Computed values

CuTi3Zr3Se2 (P-62m, #189)
functional: r2SCAN+rVV10
electronic DOS in a window of about ±0.2 eV centered on the Fermi energy: 0.487 states/eV per atom

NbTiY2Ge2 (P-4m2, #115)
functional: LAK
electronic DOS in a window of about ±0.2 eV centered on the Fermi energy: 0.795 states/eV per atom
largest atomic spin magnetic moment: 0.000 μ_B

Zn2LaSrSi2 (P-3m1, #164)
functional: DFT-LDA
atomic volume: 21.8 Å3/atom

Fe5Ni (P4/mmm), +3% uniaxial strain along [001]
functional: PET-OMat-S (machine-learned potential)
remark: not the ground state
minimum optical phonon frequency ω_min at the Γ point (imaginary modes negative): 73.59 cm-1

YAuP2 (I-4m2)
functional: SOGGA11
electronic DOS in a window of about ±0.2 eV centered on the Fermi energy: 0.323 states/eV per atom
average electron speed at the Fermi level: 4.346 10⁵ m/s
Drude plasma energy ħω_p averaged over directions: 2.996 eV
in-plane Drude plasma frequency: 3.112 eV
ωp ∥ c: 2.748 eV
⟨ρλ⟩ (orientational average): 33.97 10⁻¹⁶ Ω m²

VTiS4 (P2/m, #10), lattice fixed to that of HfVS4
functional: BEEF-vdW
remark: doubtful: it relaxed to a cell whose proportions differ from the given one's by over 8%
electronic DOS in a window of about ±0.2 eV centered on the Fermi energy: 0.531 states/eV per atom
DOS spin polarization near EF: 94.93 %
largest atomic spin magnetic moment: 1.093 μ_B

MgCd2ZnO4 (R3m), +5.4% shear strain between [0001] and [11-20]
functional: r2SCAN meta-GGA
minimum optical phonon frequency ω_min at the Γ point (imaginary modes negative): 20.92 cm-1

Be2Hg2SSe3 (P3m1, #156)
functional: evGW@r2SCAN
calculated Eg^dir: 0.872 eV

La2Ru4ZnSi3 (P-4m2)
functional: HSE06 hybrid DFT
remark: doubtful: it includes the strain energy of another functional's geometry
E_form: -0.74 eV per atom

L10 IrTa, +0.5% strain applied along the [100] axis
functional: LAK
atomic volume: 16.3 Å3/atom
expt.: unstrained IrTa (Pmma): volume 15.47 Å³/atom (diffraction)

AlGa3As3Sb (R3m, #160)
functional: DFT (PBEsol)
minimum optical phonon frequency ω_min at the Γ point (imaginary modes negative): 40.84 cm-1

ScLiGaAl (Pmmm)
functional: MS-PBEl
electronic DOS in a window of about ±0.2 eV centered on the Fermi energy: 0.463 states/eV per atom
average electron speed at the Fermi level: 5.431 10⁵ m/s

SnIn (P4/mmm, #123), at 4 GPa
functional: MACE-MPA-0 (machine-learned potential)
remark: doubtful: it relaxed to a cell whose proportions differ from the given one's by over 8%
minimum optical phonon frequency ω_min at the Γ point (imaginary modes negative): 45.87 cm-1

MgHg2Zn2Se5 (I-4m2)
functional: DFT (PBEsol)
E_form: -0.58 eV per atom

AlGa2PAs2 (I-4m2, #119)
functional: DFT-LDA
polycrystalline shear wave velocity: 3.204 km/s
Debye temperature from elastic constants: 381.0 K

ZnCuAuPt (Pmmm, #47)
functional: SevenNet-l3i5 (machine-learned potential)
E_form: -0.28 eV per atom